Simulation summary

| crystal | space group | case | functional | remark | result | experiment |
|---|---|---|---|---|---|---|
| Cs3VI2Br3 | Cmcm | - | r²SCAN+U | - | maximum local moment m$_{max}$ 2.53 μB; saturation magnetic polarisation J$_{s}$ 0.00 T; ferromagnetic stabilization energy relative to the lowest competing magnetic order -88 meV per magnetic atom | - |
| TlSbSe$_{2}$ | C2/m, monoclinic | - | r2SCAN | - | E$_{form}$ -0.39 eV atom⁻¹ | - |
| Si2O3(OH)2·2H2O | Cc | - | r²SCAN+rVV10 | - | volume per atom 11.7 Å^3/atom | - |
| TlKO | C2/m, monoclinic | - | HSE06 | - | calculated lowest direct bandgap 2.53 eV | - |
| tetragonal SmRu₂Si₂ | No. 139 | - | PBE | 4f moments left out | magnetic moment 0.00 μB/atom | - |
| Ca2Pb | Pnma | - | r2SCAN | - | calculated band-gap energy 0.32 eV | band gap = 0.46 eV (PbCl2 type) |
| MnCuTeI | I2$_{1}$2$_{1}$2$_{1}$, orthorhombic | transition: Néel | r²SCAN fit to orders, Monte Carlo | - | antiferromagnetic ordering temperature T_N by total-energy mapping 174 K | - |
| Pb$_{2}$TlKS$_{3}$ | P2$_{1}$/m, monoclinic | - | r²SCAN+rVV10 | - | calculated band-gap energy 1.16 eV | - |
| Na$_{3}$SbS$_{3}$ | R3c, rhombohedral | - | PBE | - | E$_{form}$ -0.88 eV atom⁻¹ | - |
| MnCsBr$_{3}$ | P6$_{3}$/mmc, hexagonal | - | PBE | - | volume per atom 34.6 Å^3/atom | volume = 32.76 Å³/atom (diffraction) |
| CrV3Se3S | P1 | - | HSE06 | - | calculated band-gap energy 1.66 eV | - |
| HfCuLi$_{2}$O$_{4}$ | C2/m, monoclinic | - | r2SCAN | - | calculated lowest direct bandgap 1.47 eV | - |
| AlBe$_{2}$Sr$_{2}$LiO$_{6}$ | P$\bar{3}$m1, trigonal | - | r2SCAN | - | calculated band-gap energy 4.28 eV | - |
| GeSi$_{2}$O$_{6}$ | I$\bar{4}$2m, tetragonal | - | r2SCAN | - | magnetic moment 0.00 μB/atom | - |
| MgLi$_{2}$F$_{4}$ | Imma, orthorhombic | - | HSE06 | - | calculated lowest direct bandgap 9.89 eV | - |
| Ba2CaMg3P4 | P42/mcm | - | r²SCAN+rVV10 | - | volume per atom 25.4 Å^3/atom | - |
| TiYCl$_{7}$ | R3, rhombohedral | - | HSE06 | - | calculated lowest direct bandgap 2.73 eV | - |
| VHf$_{2}$NaF$_{11}$ | C2/m, monoclinic | - | r²SCAN+U | - | calculated density 4.94 g/cm³; energy relative to the most stable decomposition products -8 meV atom⁻¹ | - |
| NiLaH$_{8}$ | P6$_{3}$/mmc, hexagonal | - | r2SCAN | - | calculated band-gap energy 0.00 eV | - |
| CsRb3NaAu5 | P4mm | - | r2SCAN | - | magnetic moment 0.00 μB/atom | - |
| In$_{2}$Se$_{3}$ | P$\bar{3}$m1, trigonal | - | r²SCAN+rVV10 | - | volume per atom 25.9 Å^3/atom | In2Se3 (R-3m): volume = 27.85 Å³/atom (diffraction) |
| BaMn(CO3)2 | R-3 | start: r²SCAN | spin-polarised G0W0 from r²SCAN (with PBEsol+U's spin-orbit coupling added) | - | E$_{g}$ (r²SCAN+G₀W₀+SOC) 6.08 eV; conduction band edge spin splitting (r2SCAN+G0W0 with SOC) 0.00 eV; onset of unoccupied d states measured from the conduction band bottom (G0W0+SOC, r2SCAN starting point) 0.00 eV | - |
| RbMnFeF6 | F-43m | - | HSE06 | - | E$_{form}$ -2.84 eV atom⁻¹ | - |
| Mn2Fe2AuZn | P4/nmm | - | r2SCAN | - | volume per atom 13.9 Å^3/atom | - |